Simulation summary

B$_6$P$_5$Sb [Cm, #8] by CAM-B3LYP -> calculated lowest direct band-gap energy E$_{dir}$ 4.490 eV
BaVO3 [Pm-3m], -3% uniaxial strain along [111] by LAK (remark: doubtful) -> maximum local spin moment 1.056 Bohr magnetons
B2 IrAl [Pm-3m], +1.5% uniaxial strain along [001], other dimensions held by PBEsol (remark: doubtful) -> Fermi velocity averaged over the Fermi surface 4.051 10⁵ m/s
CdSnSeTe, 2D sheet, isotropic in-plane strain of -1% by PET-OMat-S (machine-learned potential) -> E$_{strain}$ 0.745 meV per atom, mean in-plane stress (σ$_{xx}$ + σ$_{yy}$)/2 (negative in compression) -0.293 N/m
BaAu$_4$Bi$_4$ [I4/m, #87] by PBEsol+D3(BJ) (remark: doubtful: it includes the strain energy of another functional's geometry) -> formation energy per atom -0.22 eV atom⁻¹
PbZnSe$_2$ [I-42d, #122] by r²SCAN0 -> calculated band-gap energy 2.47 eV
Ba$_5$V$_5$O$_{14}$ [P-3m1, #164] by r²SCAN -> cell parameter a 5.774 angstrom, length of lattice vector c 12.04 angstrom, ρ 5.564 g/cm^3, mean distance to the closest neighbouring atom 2.037 angstrom, minimum first-shell distance around V 1.702 angstrom, largest V–ligand distance in the first coordination shell 2.077 angstrom [experimental value: a = 5.78, c = 11.897 Å (powder, Guinier XRD)]
AlInSe3 [R3m] by HSE06+D3(BJ) -> calculated band-gap energy 2.07 eV
TaNbWRu$_3$ [P4mm, #99] by PET-MAD-S 1.6 (machine-learned potential) -> elastic stiffness c44 30.66 GPa, Poisson's ratio (Hill) 0.403, polycrystalline P-wave velocity 4.470 km/s, polycrystalline transverse sound velocity 1.800 km/s, Θ$_D$ (elastic) 243.5 K
Re$_3$Si [Fm-3m, #225] by LDA -> formation energy per atom 0.12 eV atom⁻¹ [experimental value: Re3Si (phase not stated): formation enthalpy = -51.7 kJ/mol, or -0.134 eV/atom (298 K)]
Ba$_6$Re$_2$N$_6$O [R-3, #148], biaxially strained by +1.6% in the (0001) plane, cell otherwise fixed by HSE06 -> magnetization M 0.00 μB/atom
Ti7Ru [I4/mmm] by PBEsol -> elastic stiffness c33 175.8 GPa, elastic stiffness c44 20.83 GPa, Poisson's ratio (Hill) 0.385, polycrystalline P-wave velocity 5.575 km/s, polycrystalline transverse sound velocity 2.410 km/s, Θ$_D$ (elastic) 322.8 K
AuAl$_8$ [I4/mmm, #139], under biaxial strain of +0.75% in the (100) plane by MACE-MPA-0 (machine-learned potential) -> atomic volume 16.5 Å^3/atom
BaRhO$_6$I [P312, #149], at 10 GPa by PBEsol (remark: doubtful: two programs disagree under PBEsol) -> average electron effective mass 1.45 mₑ
SrHF [P4/nmm, #129] by B1WC -> calculated band-gap energy 3.85 eV
C$_{24}$H$_{18}$N$_6$ [P-1, #2] by PBEsol+D3 -> calculated lowest direct band-gap energy E$_{dir}$ 0.191 eV
ScNiBi$_2$ [P4/nmm, #129], using the GdNiBi$_2$ cell parameters by PBEsol -> mean distance to the closest neighbouring atom 2.870 angstrom, mean distance between the scandium site and the 13 closest atoms 3.247 angstrom
Pb$_5$Ge$_3$O$_8$ [I4mm, #107] by DD-r²SCANH -> onset energy of strong light absorption (abs. coeff. 10/μm) 3.295 eV, optical reflectivity at a wavelength of 589 nm 20.09 %, index of refraction n for 589 nm light 2.625, extinction coefficient k at 589 nm 0.002, index of refraction n for 193 nm light 2.083, extinction coefficient k at 193 nm 1.729
Ag$_7$Cd [Fmmm, #69], using the Ag$_7$In cell parameters by PBEsol -> DOS within ~0.2 eV of E$_F$ 0.261 states/eV per atom
Cs$_2$TeO$_2$F$_4$ [I4/mmm, #139] by LDA -> average electron effective mass 0.85 mₑ
Mg5Zn3 [Cmmm] by PET-MAD-S 1.6 (machine-learned potential) -> lowest zone-center optical phonon frequency (negative if imaginary) 44.44 cm^-1
beta-Po by PBEsol -> DOS within ~0.2 eV of E$_F$ 0.572 states/eV per atom, Fermi velocity averaged over the Fermi surface 15.86 10⁵ m/s
BiCrCl$_6$ [C2, #5], spin-parallel state by r²SCAN+rVV10 -> atomic volume 26.6 Å^3/atom
Ta$_3$MoN$_2$ [P3m1, #156], biaxially strained by +3% in the (0001) plane, cell otherwise fixed by HISS+SOC -> DOS within ~0.2 eV of E$_F$ 0.430 states/eV per atom, E$_{strain}$ 41.33 meV per atom, mean in-plane stress σ$_∥$ (positive = tensile) 15.64 GPa
CsYHgSe3 [Cmcm], +0.75% uniaxial strain along [010] by PBEsol -> average electron effective mass 0.21 mₑ
Ca$_4$Sb$_2$S [I-42d, #122], under biaxial strain of +1% in the (001) plane by HSE06 -> atomic volume 28.9 Å^3/atom
PbHg$_4$S$_5$ [I4/mmm, #139] by PET-OMat-S (machine-learned potential) -> lowest zone-center optical phonon frequency (negative if imaginary) 20.96 cm^-1
Cs$_2$AgCuBr$_6$ [I4/mmm, #139] by PBEsol -> formation energy per atom -1.08 eV atom⁻¹
Be$_2$Mg$_3$Se$_2$Te$_3$ [R3m, #160], biaxially strained by +2% in the (0001) plane, cell otherwise fixed by SCAN+rVV10 -> hole effective mass m$_h$* harmonically averaged over directions 0.495 mₑ, E$_{strain}$ 6.651 meV per atom, mean in-plane stress σ$_∥$ (positive = tensile) 1.993 GPa
Mg2CdZn2Se5 [I-4m2], +3.6% uniaxial strain along [100], other dimensions held by HSE06 -> mean distance to the closest neighbouring atom 2.558 angstrom, minimum first-shell distance around Mg 2.580 angstrom, largest Mg–ligand distance in the first coordination shell 2.607 angstrom
GeSi$_3$C$_3$Sn [P3m1, #156], -2% uniaxial strain parallel to [0001] by PBEsol (remark: doubtful) -> E$_{strain}$ 4.094 meV per atom
Mg$_3$Y$_2$LuN$_3$O$_3$ [C2/m, #12] by HSE06 -> formation energy per atom -2.17 eV atom⁻¹